First-principles data

TiRh3 (Pm-3m), (111) surface, 11.0 Å film | MS-PBEl | density of states within about 0.2 eV of the Fermi level: 0.911 states/eV per atom
tetragonal BaIrRhP<sub>2</sub> (No. 119), (100) slab, 5.9 Å thick | r2SCAN meta-GGA | density of states within about 0.2 eV of the Fermi level: 0.489 states/eV per atom
rhombohedral Ti<sub>3</sub>VCN<sub>3</sub> (No. 160), (11-20) slab, 5.9 Å thick | HSE06 hybrid DFT | density of states within about 0.2 eV of the Fermi level: 0.357 states/eV per atom
tetragonal Cr<sub>2</sub>As (No. 129) | DFT (PBEsol) (remark: doubtful) | density of states within about 0.2 eV of the Fermi level: 0.697 states/eV per atom | spin polarisation near the Fermi level: -38.78 % | largest spin moment on one atom: 1.357 μB; vs experimental value: ordered moment = 0.4 μB (for Cr, neutron diffraction)
monoclinic Y<sub>2</sub>Pt<sub>6</sub>Al (No. 12), (001) slab, 6.0 Å thick | EV93 | density of states within about 0.2 eV of the Fermi level: 0.602 states/eV per atom
orthorhombic PtPd<sub>2</sub>Cu (No. 63), (001) slab, 7.6 Å thick | HSE12s (remark: doubtful) | density of states within about 0.2 eV of the Fermi level: 0.804 states/eV per atom
cubic MgPd<sub>2</sub>Ga (No. 225), (110) slab, 8.7 Å thick | HSE06 hybrid DFT | density of states within about 0.2 eV of the Fermi level: 0.259 states/eV per atom
orthorhombic Nb<sub>2</sub>Sn<sub>3</sub> (No. 64), (110) slab, 11.2 Å thick | DFT (PBEsol) | density of states within about 0.2 eV of the Fermi level: 0.557 states/eV per atom
monoclinic FePt<sub>3</sub>Ga (No. 15) | r2SCAN meta-GGA | density of states within about 0.2 eV of the Fermi level: 0.410 states/eV per atom | spin polarisation near the Fermi level: -24.80 % | largest spin moment on one atom: 3.410 μB
monoclinic SrCoTeO<sub>5</sub> (No. 15), (010) slab, 9.4 Å thick | DFT (PBEsol) | density of states within about 0.2 eV of the Fermi level: 0.363 states/eV per atom | spin polarisation near the Fermi level: -100 % | largest spin moment on one atom: 2.509 μB
orthorhombic SrAuAg (No. 62), (110) slab, 7.9 Å thick | r2SCAN meta-GGA | density of states within about 0.2 eV of the Fermi level: 0.410 states/eV per atom
L21 HfNi<sub>2</sub>Al, (110) slab, 6.4 Å thick | TM | density of states within about 0.2 eV of the Fermi level: 0.558 states/eV per atom
La2Sb (P4/nmm), (101) surface, 8.2 Å film | r2SCAN+SOC | density of states within about 0.2 eV of the Fermi level: 1.150 states/eV per atom
monoclinic Zr<sub>4</sub>ZnIn (No. 12), (110) slab, 14.5 Å thick | r2SCAN+SOC | density of states within about 0.2 eV of the Fermi level: 0.656 states/eV per atom
tetragonal Sc<sub>5</sub>PdGa<sub>4</sub> (No. 123) | WC | density of states within about 0.2 eV of the Fermi level: 0.445 states/eV per atom
hexagonal TaW<sub>2</sub>MoP<sub>4</sub> (No. 187), (11-20) slab, 6.5 Å thick | r2SCAN+SOC | density of states within about 0.2 eV of the Fermi level: 0.747 states/eV per atom
orthorhombic NiSi<sub>2</sub>P<sub>3</sub> (No. 44) | r2SCAN meta-GGA | density of states within about 0.2 eV of the Fermi level: 0.220 states/eV per atom
tetragonal PtNi<sub>2</sub> (No. 141), (001) slab, 5.5 Å thick | HSE06 hybrid DFT | density of states within about 0.2 eV of the Fermi level: 0.242 states/eV per atom | largest spin moment on one atom: 1.213 μB
cubic MoAl (No. 227) | r2SCAN+D3(BJ)-ATM | density of states within about 0.2 eV of the Fermi level: 0.245 states/eV per atom
tetragonal LaYBC<sub>2</sub> (No. 107), (100) slab, 7.5 Å thick | BEEF-vdW | density of states within about 0.2 eV of the Fermi level: 0.496 states/eV per atom
tetragonal Hf<sub>8</sub>Sn (No. 139), (100) slab, 14.2 Å thick | OFR2 | density of states within about 0.2 eV of the Fermi level: 1.102 states/eV per atom
Co4NiAl5 (P4/mmm) | HISS | density of states within about 0.2 eV of the Fermi level: 0.211 states/eV per atom
WPd4, (001) film, about 8 Å thick | DFT-LDA | density of states within about 0.2 eV of the Fermi level: 0.877 states/eV per atom
SrPt2ZnGe (I-4m2), (100) surface, 4.3 Å film | HSE06 hybrid DFT | density of states within about 0.2 eV of the Fermi level: 0.351 states/eV per atom